{"formula": "indium(I) iodide", "sg": "Cmcm, #63", "case": "r2SCAN+rVV10 optimized structure", "xc": "G0W0 from r2SCAN", "calculated band gap [eV]": 1.93}
{"formula": "rock salt rubidium chloride", "case": "r2SCAN+rVV10 optimized structure", "xc": "DD-RSH-CAM with spin-orbit coupling", "calculated band gap [eV]": 8.94, "expt.": "band gap 8.2 eV (rocksalt, 80 K, direct, Γ15(3/2)-Γ1 interband threshold, optical absorption)"}
{"formula": "AsSeI", "sg": "P21/c", "case": "on the r2SCAN+rVV10 structure", "xc": "LAK", "calculated band gap [eV]": 1.77}
{"formula": "sodium indate", "sg": "R-3m, #166", "case": "r2SCAN-optimized structure", "xc": "evGW0", "calculated band gap [eV]": 4.43, "expt.": "band gap 3.9 eV (rhombohedral delafossite, powder, diffuse reflectance spectroscopy)"}
{"formula": "Na3As-type sodium antimonide", "case": "r2SCAN+rVV10 optimized structure", "xc": "G0W0 from HSE06", "calculated band gap [eV]": 1.54, "expt.": "band gap 1.1 eV (hexagonal, Na3As type, n-type)"}
{"formula": "silver iodate", "sg": "Pca21, #29", "case": "r2SCAN+rVV10 optimized structure", "xc": "GLLB-SC", "calculated band gap [eV]": 4.19, "expt.": "band gap 3.4 eV (approximate value)"}
{"formula": "BaAl4Se7", "sg": "Pc, #7", "case": "r2SCAN+rVV10 optimized structure", "xc": "G0W0 from r2SCAN", "calculated band gap [eV]": 4.15}
{"formula": "lithium nitrate", "sg": "R-3c, #167", "xc": "DFT (PBEsol)", "calculated band gap [eV]": 3.08}
{"formula": "alpha-tellurium dioxide", "sg": "P41212, #92", "xc": "B3LYP", "calculated band gap [eV]": 4.38, "expt.": "band gap 3.69 eV (powder, 295 K, diffuse reflectance)"}
{"formula": "LiSrBO3", "sg": "P21/c", "case": "on the r2SCAN structure", "xc": "QSGW with the vertex", "calculated band gap [eV]": 8.92, "expt.": "LiSrBO3 (P21/c): optical gap 5.81 eV (powder, sol-gel phosphor host, Gd-doped samples studied, diffuse reflectance)"}
{"formula": "half-Heusler HoNiSb", "xc": "HSE06+D3", "remark": "4f levels left out", "calculated band gap [eV]": 0.46, "expt.": "band gap 0.15 eV (thermal activation gap)"}
{"formula": "(NH4)6Sb4(SO4)3F12", "sg": "P3, #143", "xc": "r2SCAN+D4", "calculated band gap [eV]": 4.54}
{"formula": "almandine (Fe3Al2Si3O12)", "xc": "rVV10", "calculated band gap [eV]": 0.10}
{"formula": "SrMg3SiN4", "sg": "I41/a, #88", "xc": "BEEF-vdW", "calculated band gap [eV]": 2.51, "expt.": "band gap 3.9 eV (approximate)"}
{"formula": "Magnéli phase V5O9", "xc": "revPBE+D3", "calculated band gap [eV]": 0.00, "expt.": "band gap 0.2 eV"}
{"formula": "palladium iodate", "sg": "Pbca, #61", "xc": "rVV10", "calculated band gap [eV]": 0.94}
{"formula": "Li2In2SiS6", "sg": "Cc, #9", "case": "r2SCAN-optimized structure", "xc": "HSE06 hybrid DFT", "calculated band gap [eV]": 3.26, "expt.": "band gap 3.61 eV"}
{"formula": "bismuth oxyiodate", "sg": "Pca21, #29", "xc": "BLYP", "calculated band gap [eV]": 2.64, "expt.": "optical gap 3.13 eV (orthorhombic, powder, indirect, Tauc plot, UV-vis diffuse reflectance)"}
{"formula": "chalcopyrite lithium indium telluride", "sg": "I-42d, #122", "case": "r2SCAN+rVV10 optimized structure", "xc": "DD-RSH-CAM with spin-orbit coupling", "calculated band gap [eV]": 2.48, "expt.": "band gap 1.5 eV (tetragonal, direct)"}
{"formula": "cadmium chloride", "sg": "R-3m, #166", "xc": "r2SCANh", "calculated band gap [eV]": 5.01, "expt.": "band gap 6.4 eV (single crystal, near-normal-incidence reflectance)"}
{"formula": "SnGeS3", "sg": "P21/c, #14", "case": "r2SCAN+rVV10 optimized structure", "xc": "CAM-B3LYP", "calculated band gap [eV]": 4.79, "expt.": "band gap 2.23 eV"}
{"formula": "zinc blende ZnSe", "xc": "r2SCANh", "calculated band gap [eV]": 2.47, "expt.": "band gap 2.69 eV"}
{"formula": "beta-NaFeO2-type lithium gallium selenide", "xc": "PBE+D3", "calculated band gap [eV]": 2.23, "expt.": "band gap 3.34 eV (single crystal, 298 K)"}
{"formula": "Th2Se5", "sg": "Pbcn", "case": "on the r2SCAN structure", "xc": "r2SCANh", "calculated band gap [eV]": 1.42}